First-principles data

Within r²SCAN, a neutral Ni vacancy in CoPtNi2 in P4/mmm (32-atom cell, from the pure elements) is found to have a formation energy of 1.4 eV.

Within LDA, the H_i⁰ defect in berndtite (SnS2) in P-3m1, No. 164 (27-atom cell, S-rich) is found to have a formation energy of 0.3 eV.

In4Al4PNAs6 in I-42m, No. 121 was studied in mBJ, where its mean electron effective mass equals 0.13 electron masses.

Within HSE12s, the (0 1 0) Sr2AgAl surface in P2_1/m, No. 11 (7.0 Å film) (remark: doubtful: it includes the strain energy of another functional's geometry) is found to have a surface energy of 0.6 J/m².

K2Li2SeTe in P4mm was studied in r2SCAN+D4+SOC, where its calculated widest gap near the Fermi level equals 2.786 eV and its calculated gap between filled and empty levels equals 2.786 eV.

Within r²SCAN, the Ta_Nb defect in KNaLaNbO5 in P4/nmm, No. 129 (1 in 4) (remark: doubtful) is found to have a substitution energy of -0.6 eV.

Within GAM, Ba2Ru3O10 in C2/m, No. 12 (remark: doubtful: it includes the strain energy of another functional's geometry) is found to have a formation energy of -1.1 eV per atom.

The Zr_Ti defect in Ti2Ni3Si4 in P2_1/c, No. 14 (1 in 8) was studied in GGA-PBEsol, where its substitution energy equals -0.4 eV.

BeAl6P2As5 in C2, No. 5 (close pair) was studied in HSE, where its calculated gap between filled and empty levels equals 0.000 eV.

Within vdW-DF2, a neutral Zn vacancy (next to 3 S and 1 Te) in Cd4Zn4S5Te3 in P3m1 (48-atom cell, from the pure elements) (remark: doubtful: it includes the strain energy of another functional's geometry) is found to have a formation energy of 2.5 eV.

The Nb_W defect in a sheet of WO2F2 (25% Nb) was studied in HSE, where its calculated gap between filled and empty levels equals 1.600 eV, its net spin moment of the cell equals 1 μB and its largest spin moment on one atom equals 0.493 μB.

Rh4Ni in I4/m was studied in r2SCAN+rVV10, where its volume equals 13 Å³ per atom.

the (1 0 0) TaSi2C3 surface in I-4m2, No. 119 (6.3 Å film) was studied in GGA-PBEsol, where its density of states within about 0.2 eV of the Fermi level equals 0.361 states/eV per atom.

the (0 1 0) Y2ScAlN4 surface in C2/m, No. 12 (6.5 Å film) was studied in GGA-PBEsol (remark: doubtful: the cells may differ in a second way, such as a distortion that only some of them made, so their differences needn't come from the stated change), where its ionization potential equals 3.0 eV.

Within MACE-MPA-0 (machine-learned potential), Cs2N3Br in P4/mbm, No. 127 is found to have a formation energy of -0.8 eV per atom.

Within LDA, the V_P⁰ defect (site 1 of 2) in Ga4NP2As in Pm, No. 6 (32-atom cell) is found to have a calculated gap between filled and empty levels of 0.000 eV.

Within r2SCAN+D3(BJ), the H_i⁰ defect in ZrPtSe2Te2 in P-3m1, No. 164 (24-atom cell, from the pure elements) is found to have a formation energy of 0.9 eV.

Within v2-sregTM, Ag12AlSn3 in P4/mmm, No. 123 (remark: doubtful) is found to have a density of states within about 0.4 eV of the Fermi level of 0.279 states/eV per atom.

Within r²SCAN, the (0001) MgAg3Zn3 surface in P6_3/m, No. 176 (9.0 Å film) is found to have a density of states within about 0.2 eV of the Fermi level of 0.395 states/eV per atom.

A (111) film of TiAl3 (about 9 Å thick, with Ir for the outermost Al) was studied in GGA-PBEsol, where its density of states within about 0.2 eV of the Fermi level equals 0.742 states/eV per atom.

Si substituting for Al (next to 6 Al, 2 Nb and 4 Ti) in Ti4NbAl5 in Cm (1 in 15) was studied in r²SCAN, where its density of states within about 0.4 eV of the Fermi level equals 0.700 states/eV per atom.

Within HISS, the (100) surface of Ag2S in P212121 (8.8 Å film) is found to have an electron affinity of 3.7 eV. In the lab, Ag2S (P21/c) shows an electron affinity of 3.66 eV.

The Te_Se⁰ defect (next to 3 Cd and 1 Hg) in Cd2HgSe2Te in Cm, No. 8 (36-atom cell, from the pure elements) was studied in GGA-PBEsol, where its formation energy equals 0.4 eV.

Within PET-OMat-S (machine-learned potential), HfTiNi2 in R-3m is found to have a bulk modulus of 136 GPa.

MnFe5CoGe in Pm, No. 6 was studied in MACE-MPA-0 (machine-learned potential), where its transverse speed of sound in a polycrystal equals 2.883 km/s and its elastic Debye temperature equals 421.8 K.

AlB2-type WB2 was studied in LDA, where its volume equals 9 Å³ per atom. As measured, it has a volume of 8.03 Å³/atom (diffraction).

Within GGA-PBEsol, the (10-10) Fe2Co2PtNi surface in P-3m1, No. 164 (7.0 Å film) (remark: doubtful: the cells may differ in a second way, such as a distortion that only some of them made, so their differences needn't come from the stated change) is found to have a density of states within about 0.2 eV of the Fermi level of 0.922 states/eV per atom, a spin polarisation near the Fermi level of -58.68 % and a largest spin moment on one atom of 2.825 μB.

Within r²SCAN, Cr substituting for Ti in NiAs-type TiSe in P63/mmc (1 in 18) is found to have a spin polarisation near the Fermi level of 2.69 % and a largest spin moment on one atom of 3.789 μB.

Within vdW-DF3-opt1, the (1 0 0) BaCuAlSi2 surface in I-4m2, No. 119 (8.7 Å film) is found to have a work function of 3.5 eV.

the (0 0 1) AuCu3In surface in Imma, No. 74 (12.7 Å film) was studied in GGA-PBEsol, where its surface energy equals 1.3 J/m².

Within r²SCAN, MnNi4Si6 in I-42m, No. 121 is found to have a formation energy of -0.2 eV per atom.

YIn7 in Fm-3m was studied in LDA, where its density of states within about 0.4 eV of the Fermi level equals 0.483 states/eV per atom.